PBE+D3(BJ) run on Ta3MoS8 (space group Cm, monoclinic) finished: ΔEf = -1.13 eV per atom
LDA run on FeRuZnGe (space group I4/mmm, tetragonal) (remark: doubtful: it includes the strain energy of another functional's geometry) finished: ΔEf = -0.01 eV per atom
r²SCAN run on cubic Na2S finished: ΔEf = -1.28 eV per atom; vs observed: formation enthalpy = -365 kJ/mol (298 K, thermochemical tables)
PBE run on K4Pb2P2BrCl (space group Immm, orthorhombic) finished: ΔEf = -0.62 eV per atom
PBE run on HfNb3N4 (space group Imm2, orthorhombic) finished: ΔEf = -1.27 eV per atom
optB88-vdW run on WSSe (space group P-3m1, trigonal) (remark: doubtful: it includes the strain energy of another functional's geometry) finished: ΔEf = -0.74 eV per atom
LDA run on W3Mo2Ge4Si6 (space group I4mm, tetragonal) (remark: doubtful: it includes the strain energy of another functional's geometry) finished: ΔEf = -0.30 eV per atom
MACE-MPA-0 (machine-learned potential) run on GeSi3C3Sn (space group Pmm2, orthorhombic) finished: ΔEf = 0.20 eV per atom
RPBE run on ordered Si0.5Ge0.5 (space group P3m1, trigonal) (remark: doubtful: it includes the strain energy of another functional's geometry) finished: ΔEf = 0.05 eV per atom
PW91 run on TiCrH (space group Amm2, orthorhombic) (remark: doubtful: it includes the strain energy of another functional's geometry) finished: ΔEf = -0.09 eV per atom
r²SCAN run on ordered In0.2Ga0.8P (space group I-4, tetragonal) (remark: doubtful: it includes the strain energy of another functional's geometry) finished: ΔEf = -0.47 eV per atom
LDA run on Sb2SeTe2 (space group Pm, monoclinic) (remark: doubtful: it includes the strain energy of another functional's geometry) finished: ΔEf = -0.15 eV per atom
r²SCAN run on Sc3Hf2ZrFeTe2 (space group Amm2) (remark: doubtful: it includes the strain energy of another functional's geometry) finished: ΔEf = -0.58 eV per atom
vdW-DF-C09 run on TaSnSe4 (space group P2/m), sheet, 1 layer finished: ΔEf = -0.47 eV per atom
WC run on pyrite-type PdSe2 (remark: doubtful: it includes the strain energy of another functional's geometry) finished: ΔEf = -0.28 eV per atom
PBEsol run on NbIrSi (space group Pnma, orthorhombic) finished: ΔEf = -0.91 eV per atom
PET-OMat-S (machine-learned potential) run on Hg4SeTe3 (space group Pmm2) finished: ΔEf = -0.16 eV per atom
SCAN run on ordered NiGe0.25Si0.75 (space group Amm2, orthorhombic) (remark: doubtful: it includes the strain energy of another functional's geometry) finished: ΔEf = -0.39 eV per atom
LDA run on BiSbSTe2 (space group R3m, rhombohedral), two-dimensional structure, 1-layer-thick film (remark: doubtful: it includes the strain energy of another functional's geometry) finished: ΔEf = -0.20 eV per atom
MACE-MPA-0 (machine-learned potential) run on WC-type TaC finished: ΔEf = -0.27 eV per atom; vs observed: TaC (Fm-3m): formation enthalpy = -144.63 kJ/mol (298 K)
PBE+D3(BJ) run on ordered InP0.6As0.4 (space group I-4m2, tetragonal) (remark: doubtful: it includes the strain energy of another functional's geometry) finished: ΔEf = -0.20 eV per atom
rVV10 run on 2H-MoTe2, two-dimensional structure, 1-layer-thick film finished: ΔEf = -0.07 eV per atom
PET-OMAD-S (machine-learned potential) run on 2H-SiC (space group P63mc, hexagonal) finished: ΔEf = -0.27 eV per atom; vs observed: SiC (β, cubic, F-43m): formation enthalpy = -65.3 kJ/mol, or -0.338 eV/atom (298 K)
PBEsol run on HfNi2Sb (space group P63/mmc, hexagonal) finished: ΔEf = -0.58 eV per atom